DFT results

NaLi3S2 [Pn-3m] was studied in PBEsol, where its heat of formation equals -1.22 eV atom⁻¹. ordered Ga$_{0.5}$Al$_{0.5}$N [No. 160] (under biaxial strain of -0.8% in the (0001) plane) was studied in PBEsol, where its K$_0$ equals 206 GPa. Experimentally, CuAlO2 (R-3m) has a hole mass of 0.9 m_e (delafossite 3R, single crystal, in the basal plane, 300 K, ARPES). Within WC, delafossite copper aluminum oxide [No. 166] (remark: doubtful) is found to have a hole effective mass m$_h$* harmonically averaged over directions of 2.148 m_0. Within PBE, Y$_2$MgB$_6$ [No. 166] is found to have a heat of formation of -0.40 eV atom⁻¹. niccolite (nickel arsenide) was studied in PBEsol, where its (ρλ)_c equals 7.690 10⁻¹⁶ Ω m². Within PBEsol, AlBN2 [P3m1] is found to have a mean atomic volume of 8.2 A^3/atom. Within PET-OMat-S (machine-learned potential), ordered ZnS$_{0.5}$Te$_{0.5}$ [No. 115] (under biaxial strain of +1.2% in the (001) plane) is found to have an E$_{strain}$ of 1.634 meV/atom and an average in-plane stress (tensile positive) of 0.883 GPa. zinc-blende Sn$_{0.5}$Ge$_{0.5}$ (under biaxial strain of +3% in the (001) plane) was studied in WC, where its mean atomic volume equals 29.4 A^3/atom. CaAu5 [F-43m] was studied in PBE, where its near-Fermi-level density of states (DOS, window half-width ≈ 0.2 eV) equals 0.324 states/eV per atom. In the lab, unstrained GaAs (cubic, F-43m) shows a density of 5.32 g/cm³ (298 K). zinc-blende GaAs [F-43m] (+2.4% uniaxial strain along [110]) was studied in PBEsol, where its crystal density equals 5.225 g/cm^3, its mean nearest-neighbor separation equals 2.453 angstrom, its shortest As nearest-neighbour distance equals 2.453 angstrom, its longest As–X distance (X = first-shell neighbor) equals 2.472 angstrom and its average transverse strain equals -0.593 %. Within PET-MAD-S 1.6+D3(BJ) (machine-learned potential), zinc germanium nitride [No. 166] is found to have a heat of formation of 0.01 eV atom⁻¹. Ni$_2$RuAl$_3$ [No. 164] was studied in PBEsol, where its crystal density equals 6.754 g/cm^3, its mean nearest-neighbor separation equals 2.500 angstrom, its length of lattice vector a equals 4.104 angstrom, its c-axis lattice parameter equals 5.047 angstrom, its mean interatomic distance between ruthenium and its 8 nearest neighbouring atoms equals 2.528 angstrom and its mean interatomic distance between nickel and its 8 nearest neighbouring atoms equals 2.512 angstrom. In the lab, NaNO3 (R-3c) shows a shear modulus of 12 GPa (nitratine, single crystal, 298 K, isotropic average), a C11 of 54.6 GPa (nitratine, single crystal, 298 K), a C12 of 21 GPa (by ultrasonic pulse echo, on a single crystal) and a C13 of 17.96 GPa (ultrasonic). Within PBEsol, nitratine (sodium nitrate) is found to have a G$_H$ of 13.93 GPa, an aggregate Young's modulus Y (VRH) of 36.01 GPa, a single-crystal elastic constant C11 of 62.44 GPa, a single-crystal elastic constant C12 of 22.45 GPa and a single-crystal elastic constant C13 of 18.59 GPa. Experimentally, unstrained CdF2 (Fm-3m) has a volume of 13.03 Å³/atom (diffraction). Within PBEsol, cubic cadmium fluoride (under biaxial strain of -1.6% in the (001) plane) is found to have a mean atomic volume of 12.8 A^3/atom. Within PET-OMAD-S (machine-learned potential), NbTaW2 [P4/mmm] is found to have a single-crystal elastic constant C44 of 59.98 GPa, a ν$_H$ of 0.377, a polycrystalline longitudinal sound velocity of 4.349 km s⁻¹, a v$_t$ (polycrystal) of 1.933 km s⁻¹ and a Debye temperature (elastic) of 255.0 K. Zr3TiO8 [C222] was studied in rigid-ion Morse (force field), where its excess enthalpy over a mechanical mixture of I41/amd TiO$_2$ and I41/amd ZrO$_2$ equals 21.00 meV/atom.